Computed values

Within PBEsol, Cs5CuSb2 (11-20) (R-3m) (12.7-Å-thick slab) is found to have a calculated lowest direct bandgap of 0.451 eV. Within HSE06, a (10-11) film of Rb2HfCl6 (about 12 Å thick ({111} on the underlying cubic axes)) is found to have a calculated lowest direct bandgap of 5.584 eV. In the lab, Mg3V2O8 (Cmce) shows an optical gap of 3.85 eV (fundamental absorption boundary, optical absorption). Within MS2, Mg3V2O8 (R-3m) is found to have a calculated lowest direct bandgap of 3.796 eV. ZrSn4S10 (C2/m) was studied in HISS, where its calculated lowest direct bandgap equals 2.401 eV and its orientationally averaged effective hole mass (harmonic average) equals 0.678 m_0. Ba4SbTe2Br (I4/mmm) was studied in GW (G0W0@r²SCAN), where its calculated lowest direct bandgap equals 1.568 eV. In the lab, bulk In3PAs2 (alloy, F-43m) shows a band gap of 0.7 eV (0 K, transmission edge and photoluminescence). Within r²SCAN+rVV10, In3PAs2 (100) (I-4m2) (8.5-Å-thick slab) is found to have a calculated lowest direct bandgap of 1.231 eV. Within LDA, a two-dimensional structure of BiSb2GaTe6 (P1) (1L) is found to have a calculated lowest direct bandgap of 0.958 eV. ZrSi2O6 (C2/c) was studied in SCAN+rVV10, where its calculated lowest direct bandgap equals 5.715 eV. Experiment gives bulk In2S3 (β, I41/amd) a smallest direct gap of 2.03 eV (300 K, optical). A two-dimensional structure of In2S3 (Cm) (2-layer) was studied in mTASK, where its calculated lowest direct bandgap equals 2.646 eV. ordered CdS0.2Se0.2Te0.6 (11-20) (R3m) (6.7-Å-thick slab) was studied in HSE06, where its calculated lowest direct bandgap equals 2.284 eV. beta-B2O3 (010) (Cmc21) (9.2-Å-thick slab) was studied in HSE06, where its calculated lowest direct bandgap equals 8.489 eV. Within HISS, Sr2SiO4 (110) (P21/m) (7.7-Å-thick slab) is found to have a calculated lowest direct bandgap of 4.484 eV.